Computed values

r2SCAN run on Al₅P₂AsSb₂ (No. 160), R3m order with 43% unlike pairs finished: volume = 24.4 Å³ per atom
LDA run on monoclinic BiBaO₃ (No. 12), +3% biaxial strain in the (001) plane (remark: doubtful: the gap is so narrow that the bands may be crossed or inverted) finished: theoretical band gap = 0.05 eV
PBEsol run on TiW₅Ta (No. 42) finished: volume = 15.9 Å³ per atom
r2SCAN run on IrSr₃O₆ (No. 225), on the lattice of Ba3IrO6 finished: net moment = 0.30 μB per atom
HSE06 run on Co₅Zr (No. 216), -1.2% uniaxial strain along [111] finished: density of states within about 0.2 eV of the Fermi level = 0.467 states/eV per atom, spin polarisation near the Fermi level = -17.59 %, largest spin moment on one atom = 1.890 μB
rMS-RPBEl run on CaPdBN (P4/nmm), +3% biaxial strain in the (110) plane, other dimensions held finished: mean in-plane stress, positive in tension = 7.792 GPa
rVV10 run on Ga (No. 223) (remark: doubtful: differences from other cells or methods may come from unequal k-meshes, smearings or other settings) finished: density of states within about 0.2 eV of the Fermi level = 0.394 states/eV per atom
SCAN run on pyrochlore Sn₂La₂O₇ finished: theoretical band gap = 3.52 eV [lab value: band gap 4.5 eV (pyrochlore)]
PBEsol run on pseudobrookite Ti₂MgO₅, +1.6% biaxial strain in the (010) plane finished: energy relative to the unstrained cell = 4.825 meV/atom, mean in-plane stress, positive in tension = 4.457 GPa
r2SCAN run on Au₂Ba₄SbP (No. 10) finished: energy of formation = -1.02 eV per atom
PET-OMat-S (machine-learned potential) run on cubic Laves phase Fe₂Zr finished: volume = 14.5 Å³ per atom [lab value: volume 14.83 Å³/atom (diffraction)]
r2SCAN run on PdV₃N (No. 221) finished: volume = 12.0 Å³ per atom
PET-MAD-S 1.6 (machine-learned potential) run on high-temperature hexagonal Al₂BaO₄, +2.4% uniaxial strain along [0001] finished: energy relative to the unstrained cell = 5.204 meV/atom, uniaxial stress, positive in tension = 4.659 GPa
r2SCAN run on Al₃Cu₂Pt₃Ir (No. 25) finished: volume = 16.3 Å³ per atom
MACE-MPA-0 (machine-learned potential) run on TiTaFeIr (F-43m) finished: lowest optical phonon at the zone centre (negative if imaginary) = 122.8 cm⁻¹
PET-OMAD-S (machine-learned potential) run on In₂Al₄P₃Bi₃ (No. 156) finished: lowest optical phonon at the zone centre (negative if imaginary) = 17.89 cm⁻¹